First-principles data

Within r²SCAN, RbThCuS3 in Cmcm is found to have a lattice constant a of 4.102 Å, a lattice constant b of 14.57 Å and a lattice constant c of 10.60 Å. In the lab, it shows a = 4.089, b = 14.451, c = 10.532 Å (single crystal, single-crystal X-ray diffraction, on the paper's own axes).
Within r²SCAN, Cu substituting for Ni in NiSi in Pmmn (1 in 16) (remark: doubtful: the k-mesh, or the interpolation on it, may be too coarse) is found to have a lattice constant a of 2.952 Å and a lattice constant b of 3.294 Å.
Within GGA-PBEsol, a phosphorus atom occupying a silicon lattice site (P_Si) in Ge7Si in P3m1 (1 in 4) is found to have a lattice constant a of 4.005 Å, a lattice constant c of 13.01 Å, a mean distance from the doped site to its 4 nearest neighbours of 2.442 Å and a change in volume per atom of 0.279 %.
A germanium atom occupying a silicon lattice site (Ge_Si) in SiO2 in I-4 (1 in 12) was studied in GGA-PBE, where its lattice constant a equals 8.857 Å, its lattice constant c equals 5.078 Å, its mean distance from the doped site to its 4 nearest neighbours equals 1.749 Å and its change in volume per atom equals 0.139 %.
Ga substituting for Sn in HfSnS4 in I-4 (1 in 5) was studied in GGA-PBE, where its lattice constant a equals 5.984 Å, its lattice constant c equals 10.31 Å and its change in volume per atom equals -2.126 %.
GeO in P4/nmm was studied in r2SCAN+rVV10, where its lattice constant a equals 3.554 Å, its lattice constant c equals 4.304 Å, its density equals 5.414 g/cm³, its mean distance to the nearest neighbour equals 2.054 Å and its mean spacing of the layers equals 4.304 Å.
Within GGA-PBE, ZrTiInN in P-6m2 is found to have a lattice constant a of 3.193 Å, a lattice constant c of 14.59 Å, a density of 6.907 g/cm³, a mean distance to the nearest neighbour of 2.396 Å and a shortest distance between two atoms of 2.117 Å.
A nitrogen atom occupying an oxygen lattice site (N_O) in rutile GeO2 in P42/mnm (1 in 16) was studied in r²SCAN, where its lattice constant a equals 4.424 Å, its lattice constant c equals 2.880 Å, its mean distance from the doped site to its 3 nearest neighbours equals 1.919 Å and its change in volume per atom equals 0.961 %.
Within r²SCAN, a tin atom occupying a gallium lattice site (Sn_Ga) in AlGa3Sb4 in P-43m (1 in 12) is found to have a lattice constant a of 6.195 Å, a mean distance from the doped site to its 4 nearest neighbours of 2.853 Å and a change in volume per atom of 2.316 %.
A lutetium atom occupying an yttrium lattice site (Lu_Y) in La3Y in P63/mmc (1 in 6) was studied in GGA-PBE, where its lattice constant a equals 7.504 Å, its lattice constant c equals 5.984 Å, its mean distance from the doped site to its 12 nearest neighbours equals 3.704 Å and its change in volume per atom equals -0.400 %.
Within r²SCAN, PdCo2Si6 in P-3m1 is found to have a lattice constant a of 3.774 Å, a lattice constant c of 9.869 Å, a density of 5.359 g/cm³, a mean distance to the nearest neighbour of 2.286 Å and a shortest distance between two atoms of 2.226 Å.
WGeSi in Cmcm was studied in GGA-PBE, where its lattice constant a equals 4.654 Å, its lattice constant b equals 8.071 Å, its lattice constant c equals 4.648 Å, its density equals 10.82 g/cm³, its mean distance to the nearest neighbour equals 2.650 Å and its shortest distance between two atoms equals 2.649 Å.
Within r²SCAN, galena (PbS) in Fm-3m is found to have a lattice constant a of 5.979 Å, a density of 7.435 g/cm³, a mean distance to the nearest neighbour of 2.990 Å and a mean distance from S to its 6 nearest neighbours of 2.990 Å. In the lab, it shows a = 5.908 Å (rock salt, 1.2 K, neutron powder diffraction) and a density of 7500 kg/m³ (cubic, 299 K).
Within GGA-PBEsol, a germanium atom occupying an antimony lattice site (Ge_Sb) in C1b NiMnSb (1 in 8) is found to have a lattice constant a of 5.780 Å, a mean distance from the doped site to its 4 nearest neighbours of 2.447 Å and a change in volume per atom of -2.045 %.
Within r²SCAN, a sulfur atom occupying an antimony lattice site (S_Sb) (site 2 of 5) in InAl4Sb5 in Cm (1 in 15) is found to have a lattice constant a of 7.653 Å, a lattice constant b of 4.396 Å, a lattice constant c of 18.02 Å, a mean distance from the doped site to its 4 nearest neighbours of 2.514 Å and a change in volume per atom of -1.995 %.
A tellurium atom occupying a phosphorus lattice site (Te_P) in MgCuPI in Pmm2 (12.5% Te) was studied in GGA-PBE, where its lattice constant a equals 3.781 Å, its lattice constant b equals 4.381 Å, its lattice constant c equals 6.509 Å, its mean distance from the doped site to its 4 nearest neighbours equals 2.709 Å and its change in volume per atom equals 2.445 %.
GeSe2 in I-42d was studied in GGA-PBE, where its lattice constant a equals 6.043 Å, its lattice constant c equals 9.648 Å, its density equals 4.346 g/cm³, its mean distance to the nearest neighbour equals 2.402 Å and its shortest distance between two atoms equals 2.402 Å. In the lab, it shows a = 5.731, c = 9.691 Å (powder X-ray diffraction). In the lab, GeSe2 (amorphous) shows a density of 4.16 g/cm³ (293 K).
A tin atom occupying an indium lattice site (Sn_In) (site 6 of 6) in In6N5P in P3m1 (5.56% Sn) was studied in r²SCAN, where its lattice constant a equals 3.643 Å, its lattice constant c equals 17.89 Å, its mean distance from the doped site to its 4 nearest neighbours equals 2.122 Å and its change in volume per atom equals 0.467 %.
Na4MnN2S in P4/mmm was studied in GGA-PBEsol, where its lattice constant a equals 3.693 Å and its lattice constant c equals 8.875 Å.
A selenium atom occupying an antimony lattice site (Se_Sb) (site 1 of 3) in Al7As4Sb3 in R3m (1 in 9) was studied in GGA-PBE, where its lattice constant a equals 4.198 Å, its lattice constant c equals 71.84 Å, its mean distance from the doped site to its 4 nearest neighbours equals 2.588 Å and its change in volume per atom equals -0.747 %.
Within GGA-PBEsol, Sr substituting for Eu in EuB6 in Pm-3m (1 in 4) is found to have a lattice constant a of 4.140 Å, a mean distance from the doped site to its 24 nearest neighbours of 3.044 Å and a change in volume per atom of 0.866 %.
Zn substituting for Ni in Eu3Ni4In4 in I-43m (25% Zn) was studied in GGA-PBEsol, where its lattice constant a equals 7.807 Å, its mean distance from the doped site to its 7 nearest neighbours equals 2.661 Å and its change in volume per atom equals 2.950 %.
Within GGA-PBEsol, PaIr3 in P4/mmm (under +2.4% of biaxial strain in the (001) plane) is found to have a lattice constant a of 4.134 Å and a lattice constant c of 3.952 Å.
SiGe in P21/m (under +2% of biaxial strain in the (001) plane ({110} on the underlying cubic axes)) was studied in GGA-PBEsol, where its lattice constant a equals 5.644 Å, its lattice constant b equals 4.002 Å and its lattice constant c equals 7.774 Å.
InGaO3 in P63/mmc was studied in GGA-PBE, where its lattice constant a equals 3.369 Å, its lattice constant c equals 12.22 Å, its density equals 6.428 g/cm³, its mean distance to the nearest neighbour equals 2.018 Å and its mean distance from In to its 6 nearest neighbours equals 2.218 Å. In the lab, InGaO3 (P63/mmc) shows a = 3.31, c = 12.039 Å (diffraction).
Within r²SCAN, Ag substituting for Au (13-fold site) in Au5Cd8 in I-43m (1 in 10) is found to have a lattice constant a of 10.01 Å, a mean distance from the doped site to its 13 nearest neighbours of 3.055 Å and a change in volume per atom of 0.090 %.
A copper atom occupying a palladium lattice site (Cu_Pd) in PdCoSi4 in P4/mmm (1 in 4) was studied in GGA-PBEsol, where its lattice constant a equals 3.794 Å, its lattice constant c equals 5.763 Å, its mean distance from the doped site to its 8 nearest neighbours equals 2.431 Å and its change in volume per atom equals -1.044 %.
A ruthenium atom occupying an osmium lattice site (Ru_Os) in RbOs2O6 in I41/amd (1 in 8) was studied in GGA-PBEsol, where its lattice constant a equals 7.167 Å, its lattice constant c equals 10.13 Å, its mean distance from the doped site to its 6 nearest neighbours equals 1.921 Å and its change in volume per atom equals -0.354 %.
SnGeSi3 in R3m was studied in r²SCAN, where its lattice constant a equals 4.039 Å and its lattice constant c equals 49.63 Å.
A tellurium atom occupying a phosphorus lattice site (Te_P) in Ga3Sb2P in Imm2 (20% Te) was studied in r²SCAN, where its lattice constant a equals 4.288 Å, its lattice constant b equals 12.57 Å, its lattice constant c equals 5.894 Å, its mean distance from the doped site to its 4 nearest neighbours equals 2.725 Å and its change in volume per atom equals 3.181 %.
Within GGA-PBE, ScInGa2N4 in Pm is found to have a lattice constant a of 5.373 Å, a lattice constant b of 3.370 Å, a lattice constant c of 5.934 Å, a density of 5.490 g/cm³, a mean distance to the nearest neighbour of 2.009 Å and a β of the conventional cell of 90.10 °.
Within GGA-PBE, TiHfCN in R3m is found to have a lattice constant a of 3.154 Å and a lattice constant c of 15.40 Å.